Computed values

- hcp Y in P63/mmc: SCAN shear modulus (isotropic average) 27.4 GPa, isotropic Young's modulus 67.0 GPa, aggregate Poisson's ratio 0.224, elastic stiffness c11 81.5 GPa, elastic stiffness c12 29.1 GPa, elastic stiffness c13 16.3 GPa [measured: shear modulus 26.2 GPa (hcp, production-grade metal), Young's modulus 67.6 GPa, Poisson's ratio 0.243 (298 K), C11 77.9 GPa (hcp, single crystal, 300 K), C12 29.2 GPa (hexagonal, single crystal, 298 K), C13 21 GPa (hcp, single crystal, 350 K)]
- filled skutterudite LaFe₄Sb₁₂: MS2 Fe spin magnetic moment m_s 0.55 Bohr magnetons
- cubic perovskite potassium trifluoromagnesate: B3LYP (remark: the highest of several) ω_LO(Γ) 535 1/cm
- helvite (Be₃Mn₄Si₃O₁₂S): optB86b-vdW bulk modulus B 116 GPa [measured: bulk modulus 111 GPa (helvite, single crystal, single-crystal compression)]
- SrM (SrFe₁₂O₁₉) in P6₃/mmc: PBE+U (remark: the highest polar mode's) TO(Γ) frequency 643 1/cm
- CsCu₂I₃ (cesium copper iodide) in Cmcm: PBE+D3 unit cell dimension a 10.157 angstrom, b 13.039 angstrom, lattice parameter c 6.100 angstrom [measured: a = 10.548, b = 13.172, c = 6.097 Å (diffraction, on the paper's own axes)]
- Heusler Ni₂TiAl: vdW-DF3-opt2 formation energy from the elements -0.64 eV/atom
- SrBi₂O₆ (strontium bismuth oxide) in P3̄1m: optB86b-vdW formation energy from the elements -1.49 eV/atom
- chromium gallium carbide (Cr₂GaC) in P6₃/mmc: OFR2 Cr spin magnetic moment m_s 0.89 Bohr magnetons
- chalcopyrite copper aluminium disulphide in I4̄2d: PBEsol formation energy from the elements -0.83 eV/atom
- B1 barium monoselenide: r2SCANh calculated band gap E_g 2.92 eV [measured: band gap 3.42 eV (NaCl type, single crystal, 2 K, indirect, X conduction band to Gamma valence band)]
- Hf₃Si₂ (hafnium silicide) in P4/mbm: HSE06+D3 volume 17.3 Å^3/atom
- CeOs₄P₁₂ (cerium osmium phosphide) in Im3̄: PBE+D3 unit cell dimension a 8.040 angstrom [measured: a = 8.063 Å (X-ray diffraction)]
- MgNb2O6 in Pbcn: PBE volume 11.7 Å^3/atom [measured: volume 11.31 Å³/atom (diffraction)]
- GGG garnet: BEEF-vdW shear modulus (isotropic average) 76.3 GPa, isotropic Young's modulus 195 GPa, aggregate Poisson's ratio 0.277, elastic stiffness c11 241 GPa, elastic stiffness c12 98.2 GPa, elastic stiffness c13 98.2 GPa [measured: shear modulus 88.41 GPa (garnet, single crystal, 293 K, Hill average of single-crystal constants, adiabatic, ultrasonic pulse), Young's modulus 222 GPa (garnet), Poisson's ratio 0.28 (garnet, single crystal), C11 285.9 GPa (garnet, single crystal, 293 K, sample labelled [110]), C12 114.9 GPa (garnet, single crystal, 293 K, sample labelled [100])]
- spinel CuRh₂S₄ in Fd3̄m: rVV10 volume 17.6 Å^3/atom [measured: volume 16.76 Å³/atom (diffraction)]
- molybdenum(II) iodide (MoI₂) in Cmce: PBE (remark: it relaxed far from the starting structure) unit cell dimension a 17.475 angstrom, b 12.872 angstrom, lattice parameter c 12.867 angstrom [measured: a = 15.803, b = 12.562, c = 12.562 Å (diffraction, on the paper's own axes)]
- 2H-stannic sulfide in P3̄m1: rVV10 (remark: without LO-TO splitting) highest phonon wavenumber at q = 0 (without LO–TO splitting) 313 1/cm [measured: highest zone-centre phonon 339 cm⁻¹ (single crystal, room-temperature far-infrared reflectivity)]
- cubic caesium lead chloride: optB88-vdW shear modulus (isotropic average) 10.4 GPa, isotropic Young's modulus 27.5 GPa, aggregate Poisson's ratio 0.318, elastic stiffness c11 59.1 GPa, elastic stiffness c12 8.3 GPa, elastic stiffness c13 8.3 GPa [measured: shear modulus 5.67 GPa (cubic perovskite, single crystal, 323 K, isotropic Hill average from single-crystal elastic constants, ultrasonic pulse), Poisson's ratio 0.373 (cubic perovskite, 323 K, Hill average of single-crystal constants, pulse ultrasonic elastic constants)]
- B20 iron monogermanide in P2₁3: LAK Fe spin magnetic moment m_s 2.82 Bohr magnetons [measured: ordered moment 1 μB (cubic B20, for Fe, quoted from earlier work)]
- AgCd₂GaS₄ (silver cadmium gallium sulfide) in Pmn2₁: r2SCAN+rVV10 volume 23.1 Å^3/atom [measured: volume 23.30 Å³/atom (293 K, diffraction)]
- hawleyite (cadmium monosulfide): PBE0 Debye characteristic temperature 227 K [measured: CdS (P63mc): Debye temperature 215 K (from elastic constants, low-temperature limit, T = 0)]
- RbCu₂VS₄ (rubidium copper vanadium sulfide) in Ama2: BEEF-vdW volume 24.3 Å^3/atom [measured: volume 22.71 Å³/atom (293 K, diffraction)]
- dilead trioxide (Pb₂O₃) in P2₁/c, r2SCAN-optimized structure: LAK calculated band gap E_g 1.53 eV